Computed values

Task: estimate the DFT-PBEsol result for Ga5P2AsSb2 (Cm) (-4.5% uniaxial strain along [001]).
Answer: cell volume per atom 23.1 Å³ per atom

Q: What does SevenNet-l3i5 (machine-learned potential) give for Mn3Ni3Sn2 (Amm2, orthorhombic) (+2.4% biaxial strain in (001), no Poisson relaxation)?
A: The strain energy E_s is 13.28 meV/atom and the average in-plane stress (tensile positive) is 6.077 GPa.

Task: estimate the DFT (LDA) result for wurtzite gallium monophosphide.
Answer: cell volume per atom 19.6 Å³ per atom
In the lab, GaP (F-43m) shows a volume of 20.24 Å³/atom (diffraction).

Task: estimate the SevenNet-0 (machine-learned potential) result for ordered AlAs0.5P0.5 (P3m1, trigonal) ((10-10) biaxial strain, ε = +1.5%) (remark: without LO-TO splitting).
Answer: highest Γ-point phonon frequency 370 1/cm

Q: What does DFT-PBEsol give for YScAlN3 (I4mm, tetragonal)?
A: The cell length a is 3.233 angstrom, the cell parameter along the c axis is 13.38 angstrom, the ρ is 4.817 g cm⁻³ and the average distance from each atom to its closest neighbor is 2.061 angstrom.

Q: What does DFT-PBE give for Ba2SrIrO6 (Fm-3m, cubic) (remark: not the ground state)?
A: The D(E) averaged from about 0.2 eV below to about 0.2 eV above E_F is 0.279 states/eV per atom, the electron spin polarization in an energy window around E_F is 28.21 % and the highest spin moment of any atom is 1.418 μ_B.

Task: estimate the DFT-PBEsol result for LaCu2Ge2 (I4/mmm, tetragonal).
Answer: D(E) averaged from about 0.2 eV below to about 0.2 eV above E_F 0.281 states/eV per atom

Task: estimate the HSE03 result for GeSi2O6 (C2, monoclinic) (+2.4% uniaxial strain parallel to [100]).
Answer: computed minimum direct band gap 6.507 eV

Task: estimate the GW (G0W0 from PBE) result for ordered Sc0.5Al0.5N (P4/mmm, tetragonal) (+1% uniaxial strain parallel to [100]).
Answer: computed E_g 1.73 eV

Q: What does HSE03 give for K2TaVO6 (P4/mmm, tetragonal)?
A: The computed E_g is 0.75 eV.

Q: What does vdW-DF-cx give for BiNbO4 (bismuth orthoniobate) (Cmmm, orthorhombic)?
A: The cell volume per atom is 14.4 Å³ per atom.
In the lab, BiNbO4 (P-1) shows a volume of 13.55 Å³/atom (diffraction).

Task: estimate the PET-MAD-S 1.6 (machine-learned potential) result for K5NaSe3 (P-62m, hexagonal).
Answer: cell volume per atom 35.5 Å³ per atom

Task: estimate the DFT-PBE result for GaTiO3 (R-3, rhombohedral).
Answer: D(E) averaged from about 0.2 eV below to about 0.2 eV above E_F 0.595 states/eV per atom

Q: What does DFT-PBE give for Ti2MnOs (Fm-3m, cubic) (P = 6 GPa)?
A: The cell volume per atom is 13.7 Å³ per atom.

Q: What does DFT-r2SCAN give for TaW6 (Fmmm) (remark: doubtful: it includes the strain energy of another functional's geometry)?
A: The E_form is -0.02 eV atom⁻¹.

Q: What does r²SCAN+SOC give for InBSb2 (P3m1, trigonal) (P = 4.5 GPa)?
A: The cell volume per atom is 24.2 Å³ per atom.

Q: What does DFT-PBEsol give for pyrochlore Y2Mn2O7 ((001) biaxial strain, ε = +0.75%)?
A: The ρ is 5.497 g cm⁻³, the average distance from each atom to its closest neighbor is 1.973 angstrom, the minimum distance from Y to its nearest neighbors is 2.140 angstrom, the longest Y–neighbour distance in the first coordination sphere is 2.140 angstrom and the ε_zz (z normal to the (001) plane) is -0.577 %.

Task: estimate the SevenNet-l3i5 (machine-learned potential) result for a two-dimensional crystal of MoS2 (moly disulfide) (uniaxially strained in-plane by +1.6%, normal to a shortest lattice vector) (remark: without LO-TO splitting).
Answer: highest Γ-point phonon frequency 465 1/cm

Q: What does HSE06@PBE give for AlB3As4 (Amm2, orthorhombic)?
A: The computed E_g is 1.03 eV.

Q: What does DFT-r2SCAN give for InSe (indium(II) selenide) (I4/mcm, tetragonal) (-2% uniaxial strain parallel to [001])?
A: The strain energy E_s is 2.396 meV/atom and the stress along the uniaxial loading direction (positive for tension) is -1.337 GPa.

Q: What does DFT-PBE give for VWSSe3 (P3m1, trigonal) ((0001) biaxial strain, ε = +2%)?
A: The D(E) averaged from about 0.2 eV below to about 0.2 eV above E_F is 0.172 states/eV per atom, the electron spin polarization in an energy window around E_F is -46.75 % and the highest spin moment of any atom is 1.147 μ_B.

Q: What does DFT-PBE give for Mn6SnGe (P4/mmm) (+1% uniaxial strain along [100]) (remark: not the ground state)?
A: The cell volume per atom is 13.3 Å³ per atom.

Q: What does PBE+D3(BJ) give for ordered Sn0.25Si0.75O2 (C2/m, monoclinic)?
A: The electron effective mass m* is 0.37 m0.

Task: estimate the PET-OMat-S (machine-learned potential) result for vacancy-ordered double perovskite cesium hexabromostannate(IV) (Fm-3m, cubic).
Answer: Hill shear modulus 3.72 GPa, Hill-averaged Young's modulus 9.66 GPa, elastic tensor component C11 11.65 GPa, elastic tensor component C12 6.19 GPa, elastic tensor component C44 4.57 GPa and VRH Poisson's ratio 0.299

Task: estimate the PBE+D3(BJ) result for CdHgPF (P-6m2, hexagonal).
Answer: cell volume per atom 21.4 Å³ per atom

Q: What does PW91 give for rutile MnF2 (P42/mnm) (+3.6% biaxial strain in the (001) plane) (remark: not the ground state)?
A: The cell volume per atom is 13.8 Å³ per atom.
When unstrained MnF2 (P42/mnm) is measured, the volume is 13.11 Å³/atom (diffraction).

Q: What does DFT-PBE give for In3B3N5As (P3m1, trigonal)?
A: The computed E_g is 0.00 eV.

Task: estimate the PET-OMat-S (machine-learned potential) result for RuFe3Sn4 (R3, rhombohedral).
Answer: bulk modulus B_0 81 GPa

Q: What does CHGNet 0.3.0 (machine-learned potential) give for CoPdF4 (Cmmm, orthorhombic) ((001) biaxial strain, ε = +1.5%)?
A: The cell volume per atom is 13.4 Å³ per atom.

Task: estimate the r²SCAN+rVV10 result for PdCuSn8 (C222).
Answer: D(E) averaged from about 0.2 eV below to about 0.2 eV above E_F 0.381 states/eV per atom

Task: estimate the DFT-PBE result for Al2NAs (Pmn21) (remark: without LO-TO splitting).
Answer: highest Γ-point phonon frequency 623 1/cm

Q: What does DFT-PBEsol give for TiSiC2 (R3m, rhombohedral)?
A: The hole effective mass m_h* harmonically averaged over directions is 1.373 m0.